First-principles data

cubic perovskite PbSnO3 by optB88-vdW => electron band mass 0.20 mₑ
Gd2O3 (P-3m1), on the lattice of La2O3 by r2SCAN => largest single-site spin moment (m_max) 6.761 μ_B
V3Pt (Pm-3n), on the lattice of V3Co by PBE => mean distance to the closest neighbouring atom 2.392 Å, average Pt-site bond length (12 nearest neighbors) 2.598 Å
IrCo2 (P-3m1, trigonal) by LDA (remark: not the ground state) => DOS within ~0.2 eV of EF 1.414 states/eV per atom, mean Fermi speed 3.119 10⁵ m/s, spin polarization near the Fermi level -10.35 %, largest single-site spin moment (m_max) 1.351 μ_B
ordered Cd0.875Mg0.125Se (P3m1, trigonal) by LAK => electron band mass 0.14 mₑ
HfMoCo2Si2 (Pmc21, orthorhombic), ε_biax = -0.75% in the (001) plane by PBE => maximum distance from Si to its first-shell neighbors 2.702 Å, relative change in the (001) interplanar spacing 0.626 %
alpha-ZrSi (Pnma, orthorhombic) by PBE => density 5.577 g/cm³, mean distance to the closest neighbouring atom 2.609 Å, a 7.018 Å, b-axis lattice constant 3.804 Å, c-axis length 5.323 Å, average Zr-site bond length (7 nearest neighbors) 2.794 Å [experiment: density = 5.66 g/cm³ (FeB type), a = 6.968, b = 3.778, c = 5.291 Å (diffraction, on the paper's own axes)]
ordered Hf0.5Ti0.5N (P4/mmm, tetragonal), using the HfZrN2 cell parameters by PBEsol => elastic stiffness coefficient c13 80.60 GPa, elastic stiffness coefficient c33 387.9 GPa, elastic stiffness coefficient c44 128.2 GPa, VRH Poisson's ratio 0.195, polycrystalline longitudinal sound velocity 6.357 km s⁻¹, aggregate shear-wave velocity VS 3.914 km s⁻¹
delta-MoN (P63mc, hexagonal), ε_biax = +1% in the (0001) plane by LDA => DOS within ~0.4 eV of EF 0.404 states/eV per atom
wurtzite BeTe (P63mc, hexagonal), -3.6% (0001) biaxial strain, out-of-plane dimension fixed by SevenNet-l3i5 (machine-learned potential) => E_strained − E_unstrained 25.23 meV per atom, ⟨σ∥⟩ (tension positive) -5.370 GPa
1T-SnSSe by r²SCAN+D3(BJ) => electron band mass 0.37 mₑ
ordered In0.5Ga0.5As (Pmm2, orthorhombic) by r2SCAN => volume per atom 25.5 Å^3/atom